First-principles data

- trigonal In2AgAuNi [P3m1, no. 156], neutral Ag_{Au}, 30-atom cell: HSE average DOS within approximately ±0.4 eV of the Fermi level 0.377 states/eV per atom
- orthorhombic Mo2W3GeSi9 [Fmm2, no. 42], neutral Ge_{W} (next to 3 Ge and 7 Si), 45-atom cell: BEEF-vdW average DOS within approximately ±0.4 eV of the Fermi level 0.207 states/eV per atom
- rhombohedral Co4Ti3Mg [R-3m, no. 166], Pd_{Co} (next to 6 Co, 1 Mg and 7 Ti), 1 in 16: r²SCAN average DOS within approximately ±0.4 eV of the Fermi level 0.397 states/eV per atom, spin polarization ratio near the Fermi energy 65.51 %, net spin magnetic moment per cell 9.071 μB, largest local spin magnetic moment μ_spin 1.280 μB
- SnGe2 [Cm], Sb substituting for Sn (next to 1 Ge and 3 Sn), 1 in 12: HSE12 average DOS within approximately ±0.4 eV of the Fermi level 0.165 states/eV per atom
- hexagonal Co3Mn [P-6m2, no. 187]: GGA-PBEsol (remark: doubtful) average DOS within approximately ±0.4 eV of the Fermi level 1.314 states/eV per atom, spin polarization ratio near the Fermi energy -0.73 %, largest local spin magnetic moment μ_spin 1.478 μB [measured: Co0.75Mn0.25 (alloy, Fm-3m): ordered moment = 0.6 μB (for Co, average moment)]
- tetragonal InNi6Sb [P4/mmm, no. 123]: GGA-PBEsol (remark: doubtful: the average over energy may be far from the value at the Fermi level itself, and can even change the other way) average DOS within approximately ±0.4 eV of the Fermi level 0.860 states/eV per atom
- rhombohedral Ir3VY2 [R-3m, no. 166], Mo_{V}, 1 in 4: r²SCAN+SOC average DOS within approximately ±0.4 eV of the Fermi level 0.563 states/eV per atom
- monoclinic AlAg3 [C2/m, no. 12], Pb_{Al}, 1 in 8: GGA-PBEsol average DOS within approximately ±0.4 eV of the Fermi level 0.288 states/eV per atom
- orthorhombic W6NbTa [Cmmm, no. 65], neutral Ta_{Nb}, 32-atom cell: vdW-DF3-opt2 average DOS within approximately ±0.4 eV of the Fermi level 0.426 states/eV per atom
- monoclinic Al5Ir3Co2 [C2/m, no. 12]: HSE average DOS within approximately ±0.4 eV of the Fermi level 0.270 states/eV per atom
- hexagonal CaSr3Ba3 [P63/m, no. 176]: rev-vdW-DF2 average DOS within approximately ±0.4 eV of the Fermi level 1.580 states/eV per atom
- tetragonal AuNiV2 [P4/mmm, no. 123]: GGA-PBEsol average DOS within approximately ±0.4 eV of the Fermi level 1.033 states/eV per atom
- trigonal In2PSb [P-3m1, no. 164], neutral In_{P} (site 2 of 2), 36-atom cell: GGA-PBEsol average DOS within approximately ±0.4 eV of the Fermi level 0.447 states/eV per atom
- Ti3Si [Cmcm], Ge substituting for Si, 1 in 8: HSE (remark: doubtful: the cells may differ in a second way, such as a distortion that only some of them made, so their differences needn't come from the stated change) average DOS within approximately ±0.4 eV of the Fermi level 0.533 states/eV per atom
- monoclinic HfLaBa2O6 [C2/m, no. 12], neutral Hf_{Ba}, 30-atom cell: GGA-PBEsol average DOS within approximately ±0.4 eV of the Fermi level 0.619 states/eV per atom
- tetragonal Pd9WMg2 [P4/mmm, no. 123], Zn_{Mg}, 1 in 8: r²SCAN average DOS within approximately ±0.4 eV of the Fermi level 0.616 states/eV per atom